First-principles data

formula & space group & case & functional & remark & ionization potential [eV] & observed \\
\hline
CaSnO3 & Imma & (110) surface, ending in half a plane of CaO over O, from the bulk band edges & HSE & - & 7.5 & CaSnO3 (Pnma): ionisation energy 8.305 eV (film, 12 nm, in situ UPS) \\
CuTi2O2(PO4)2 & P21/c, No. 14 & (100) face, terminated by half a layer of Cu over O, from the bulk band edges & HSE & - & 8.8 & - \\
Ag2FeGeSe4 & Pmn21, No. 31 & (110) face, terminated by Fe over Se, from the bulk band edges & HSE & - & 5.8 & - \\
Cd2Mn3O8 & C2/m & (100) surface, ending in Cd over 4 O, from the bulk band edges & r2SCAN+U & - & 5.1 & - \\
GdPtSb & F-43m & (100) surface, ending in half a plane of Pt over GdSb, from the bulk band edges & r²SCAN & - & 3.9 & - \\
PbSb2O6-type calcium metaantimonate & - & (0001) face, terminated by half a layer of Ca over 3 O, from the bulk band edges & r²SCAN & - & 5.9 & - \\
Mn4OF6 & P42/nmc, No. 137 & (100) face, terminated by 2 F over 2 Mn, from the bulk band edges & HSE & - & 6.1 & - \\
Sc(NH3)Br3 & P-1, No. 2 & (101) face, terminated by H over H and Br, from the bulk band edges & r2SCAN+rVV10 & - & 6.9 & - \\
LiSrBO3 & P21/c, No. 14 & (10-1) face, terminated by LiO over O, from the bulk band edges & r²SCAN & - & 5.2 & - \\
Gd2W4O15 & P-1, No. 2 & (001) face, terminated by 2 O over 2 W, from the bulk band edges & HSE & - & 10.4 & - \\
Bi2Cu2O2TeSe & P4mm, No. 99 & (101) face, terminated by Te over O, from the bulk band edges & HSE & - & 5.2 & - \\
scandium sulphate & R-3c, No. 167 & (0001) face, terminated by Sc over 3 O, from the bulk band edges & HSE & - & 8.7 & - \\
In2AlN3 & Cmc21, No. 36 & (100) face, terminated by In over N, from the bulk band edges & r²SCAN & - & 5.5 & - \\
Zn2MnPd2O8 & C2/m & (310) surface, ending in O over O, from the bulk band edges & HSE & - & 8.6 & - \\
SnSi2O6 & C2/c & (100) surface, ending in O over Sn, from the bulk band edges & r²SCAN & - & 8.6 & - \\
huntite-type neodymium iron borate & - & (10-11) face, terminated by O over O and B, from the bulk band edges & HSE & 4f levels left out & 7.7 & - \\